Computed values

| Formula | Space group | Case | Theory | Result | observed |
|---|---|---|---|---|---|
| LaAg6Si2 | P4/mmm | - | SCAN+rVV10 | atomic volume 18.3 A^3/atom | - |
| LiSeAsO | Cm | - | HSE03 | calculated band gap 1.21 eV | - |
| FeCo3Au3 | Cm | - | GGA-PBEsol | total magnetic moment per atom 1.11 μB per atom | - |
| MgLi2SiS2Se2 | C2 | - | MS0 | atomic volume 21.4 A^3/atom | - |
| CO2-III | Cmce | P = 6 GPa | HSE06+D3 | atomic volume 11.2 A^3/atom | CO2 (Pa-3) at ambient pressure: volume 14.82 Å³/atom (150 K, diffraction) |
| CaZn2As2 | P4/nmm | - | r²SCAN | R(589 nm) 42.29 %; index of refraction at 589 nm 3.367; imaginary refractive index (193 nm) 1.902 | - |
| CaNiPH | P6_3mc | - | HSE | calculated band gap 0.00 eV | - |
| LaPtSbO6 | P-31m | - | GGA-PBEsol | me* 0.65 m_0 | - |
| ordered Hf0.5Zr0.5O2 | P-4m2 | (001) biaxial strain, ε∥ = +2.4%, ε⊥ = 0 | PET-OMat-S (machine-learned potential) | ΔE vs. the undeformed cell 22.32 meV atom⁻¹; half-trace of the in-plane stress tensor (compression negative) 12.33 GPa | - |
| Hf8NiPd | P4/mmm | -1% uniaxial strain along [110] | GGA-PBEsol | D(E) averaged from about 0.2 eV below to about 0.2 eV above EF 1.009 states/eV per atom; ΔE vs. the undeformed cell 0.777 meV atom⁻¹; uniaxial normal stress (compression negative) -1.128 GPa | - |
| corundum-type V2O3 | R-3c | ε_biax = -0.5% in the (11-20) plane | r²SCAN | calculated band gap 0.00 eV | unstrained V2O3 (phase not stated): band gap 0.66 eV (70 K) |
| Sn3Ge | I-42d | - | r2SCAN+rVV10 | D(E) averaged from about 0.2 eV below to about 0.2 eV above EF 0.481 states/eV per atom | - |
| Sb5BP6 | C2/m | - | r²SCAN | D(E) averaged from about 0.4 eV below to about 0.4 eV above EF 0.149 states/eV per atom | - |
| ordered Hf0.25Ti0.75Si | Pmmm | - | WC | D(E) averaged from about 0.2 eV below to about 0.2 eV above EF 0.575 states/eV per atom | - |
| UPtSn | P-62m | uniaxially strained by +1% along [1-100] | r²SCAN | total magnetic moment per atom 1.01 μB per atom | - |
| YGa | Cmcm | - | PET-OMAD-S (machine-learned potential) | atomic volume 23.1 A^3/atom | volume 23.79 Å³/atom (diffraction) |